Calculated properties

According to PBE+D3(BJ), AlB<sub>5</sub>N<sub>6</sub> [P-62m, #189] has a volume per atom of 9 A^3/atom.
At the DFT (PBE) level, TaOS [Cmmm] (at 2 GPa) shows a volume per atom of 15 A^3/atom.
According to DFT (PBE), HgBaO<sub>2</sub> [R-3m, #166] has a volume per atom of 25 A^3/atom. When HgBaO2 (P6322) is measured, the volume is 20.59 Å³/atom (diffraction).
According to DFT (PBEsol), In<sub>2</sub>CuAg [Pmm2, #25] has a volume per atom of 19 A^3/atom.